[r2SCAN+rVV10 with HSE06 band edges] β-Mo₂N(101)/HfO₂(011) [Pbca] (remark: this method failed a lab check: a barrier's change between two metals on one substrate): ΦBn = 1.67 eV, ΦBp = 4.34 eV
[r2SCAN+rVV10 with HSE06 band edges] Pb(111) deposited on bixbyite-type In₂O₃(110): ΦBn = -0.232 eV
[r2SCAN+rVV10] pyrite-type RuSe₂(100) on top of tetragonal Ba₂SnO₄(001): work of separation = 0.462 J/m², minimum distance across the interface d_min = 3.36 angstrom, interface dipole potential step ΔV = 0.972 eV
[r2SCAN+rVV10] C15 ScNi₂(111) on top of hexagonal Ru(0001): work of separation = 4.89 J/m², minimum distance across the interface d_min = 2.49 angstrom, Φ(film) − Φ(substrate) = -0.280 eV
[r2SCAN+rVV10] tetragonal Ba₄Sb₂O(001) on top of cubic InAs(100): work of separation = 0.830 J/m², minimum distance across the interface d_min = 2.80 angstrom, interface dipole potential step ΔV = -0.982 eV
[r2SCAN+rVV10] Ni(001) deposited on Sc₂Si₂O₇(111): interface spacing = 1.45 angstrom
[r2SCAN+rVV10] CaI₂ in P-3m1: V/N = 40.2 Å3/atom
[r2SCAN+rVV10 with HSE06 band edges] cubic AlAs(110)/cubic AgCl(100) heterojunction: VBM of the film relative to the substrate = 1.66 eV, CBM of the film relative to the substrate = 1.29 eV
[HSE06+SOC] Al₀.₀₆₂₅Ga₀.₉₃₇₅As₀.₅₆₂₅Sb₀.₄₃₇₅/InAlAs (50% In) interface, coherently strained to (001)-oriented InP: CBM of the second layer relative to the first layer = 0.0346 eV, VBM of the first layer relative to the second layer = 0.631 eV, calculated energy gap of the first layer = 0.764 eV, calculated energy gap of the second layer = 1.43 eV
[r²SCAN] Sc₂(SeO₃)₃ in P6₃/m: V/N = 15.9 Å3/atom [lab value: volume 15.68 Å³/atom (diffraction)]
[r2SCAN+rVV10] orthorhombic ScGe(001) on top of β-Mo₂N(100): work of separation = 2.60 J/m², minimum distance across the interface d_min = 2.21 angstrom, Φ(film) − Φ(substrate) = -0.282 eV
[r2SCAN+rVV10] CsCl-type HoHg(100) on top of hexagonal Ti₂AlC(0001), lattice match 2: work of separation = 3.29 J/m², minimum distance across the interface d_min = 2.73 angstrom, Φ(film) − Φ(substrate) = -0.459 eV
[r2SCAN+rVV10] hexagonal WC(10-10) on top of tetragonal Zr₂Si(001): work of separation = 4.83 J/m², minimum distance across the interface d_min = 2.28 angstrom, Φ(film) − Φ(substrate) = 1.25 eV
[r²SCAN] Nb4Sn3 in I-43d: formation enthalpy = -0.03 eV per atom
[r2SCAN+rVV10] F-43m CdS(100) on P4/nmm BiOF(001): work of separation = 0.447 J/m², minimum distance across the interface d_min = 2.38 angstrom, interface dipole potential step ΔV = 0.481 eV
[r²SCAN] Mo gate on ZrO₂ (remark: a learned potential made the glass): work function of the separated electrode = 4.09 eV, unrelaxed interfacial separation energy per unit area = 2.83 J/m²